Computed values

Task: estimate the GGA-PBE result for monoclinic CoGe.
Answer: DOS within ~0.2 eV of E_F 0.575 states/eV per atom

Task: estimate the GGA-PBEsol result for a freestanding sheet of InSe (uniaxial strain of +0.8% in the sheet plane, transverse to the shortest primitive vector).
Answer: computed energy gap 1.62 eV

Task: estimate the GGA-PBE result for CsRbCa2I6 (P4/mmm).
Answer: electron band mass 0.49 m_e

Task: estimate the HSE result for GeSi2O6 (C222) (-2.25% biaxial strain in the (001) plane, other dimensions held).
Answer: computed E_g^dir 6.742 eV

Q: What does GGA-PBEsol give for orthorhombic SnBi (Cmce) (remark: doubtful: it includes the strain energy of another functional's geometry)?
A: The formation energy from the elements is 0.02 eV atom⁻¹.

Q: What does GGA-PBEsol give for trigonal VMoN2 (P-3m1)?
A: The DOS within ~0.2 eV of E_F is 0.483 states/eV per atom and the mean Fermi velocity ⟨v_F⟩ is 4.873 10⁵ m/s.

Q: What does SevenNet-l3i5 (machine-learned potential) give for Co3Ni2Si10 (Immm) (+1.5% biaxial strain in the (001) plane)?
A: The volume is 13.1 Å³/atom.

Task: estimate the GGA-PBEsol result for orthorhombic CrCl2 (Pnn2) (-0.8% biaxial strain parallel to (001)).
Answer: net magnetization 0.00 μB/atom

Q: What does LDA give for monoclinic Ag3In4Sn (Pm) (uniaxial ε_[001] = +2%, ε_⊥ = 0)?
A: The DOS within ~0.2 eV of E_F is 0.359 states/eV per atom and the tension-positive uniaxial stress is 1.258 GPa.

Q: What does GGA-PBEsol give for orthorhombic CoCuGe2 (Pnnm) (constrained to the IrCuGe2 lattice)?
A: The average nearest-neighbor distance ⟨d_NN⟩ is 2.481 Å and the average distance from the Co site to its 8 nearest neighbors is 2.512 Å.

Q: What does optB88-vdW give for cubic RhAl3 (Pm-3m)?
A: The lowest zone-center optical phonon frequency (negative if imaginary) is 117.4 1/cm.

Task: estimate the GGA-PBEsol result for hexagonal HgO (P6_3mc).
Answer: volume 17.5 Å³/atom
In the lab, HgO (Imm2) shows a volume of 16.13 Å³/atom (diffraction).